Calculated properties

formula; space group; method; result; measured
CoKO2; I-42d, tetragonal; r²SCAN+U; computed direct gap Eg^dir 1.30 eV; -
Rh2Fe4O9; P-3c1, trigonal; hybrid DFT (HSE06); computed direct gap Eg^dir 2.24 eV; -
CuReN2; P63/mmc; hybrid DFT (HSE06); computed direct gap Eg^dir 1.39 eV; -
Nb2Li7O9; P-1, triclinic; hybrid DFT (HSE06); computed direct gap Eg^dir 2.96 eV; -
BiMg3Li2SbTe; P3m1, trigonal; hybrid DFT (HSE06); computed direct gap Eg^dir 1.74 eV; -
Ti2Al2YLuSr2O12; P1, triclinic; hybrid DFT (HSE06); "computed direct gap Eg^dir 4.95 eV; computed band gap including spin-orbit coupling 4.91 eV"; -
LiMnSiO4; Pc; hybrid DFT (HSE06); "computed direct gap Eg^dir 2.77 eV; D_calc 2.94 g/cm3; ΔE vs. competing phases 163 meV atom⁻¹"; -
NbMgRbO4; Pna21, orthorhombic; hybrid DFT (HSE06); computed direct gap Eg^dir 5.92 eV; -
Al4Ga7As11; R3m, rhombohedral; hybrid DFT (HSE06); computed direct gap Eg^dir 1.60 eV; -
V3As2Se3; P1, triclinic; HSE06+D3; "computed direct gap Eg^dir 0.78 eV; D_calc 5.83 g/cm3"; -
PtSr2H2I2; P-3m1, trigonal; hybrid DFT (HSE06); computed direct gap Eg^dir 2.65 eV; -
NiAs-type MgTe; P63/mmc, hexagonal; r²SCAN+rVV10; computed direct gap Eg^dir 2.79 eV; MgTe (F-43m): band gap 3.6 eV
AlNiS2; I212121, orthorhombic; DFT (r2SCAN); computed direct gap Eg^dir 0.36 eV; -
Be4LiP3; Cm, monoclinic; hybrid DFT (HSE06); computed direct gap Eg^dir 2.24 eV; -
Lu2CuFeO5; R3m; r²SCANh; "computed direct gap Eg^dir 1.87 eV; D_calc 7.72 g/cm3; ΔE vs. competing phases 37 meV atom⁻¹"; -
TaGaSr2O6; I4/m, tetragonal; hybrid DFT (HSE06); computed direct gap Eg^dir 5.69 eV; -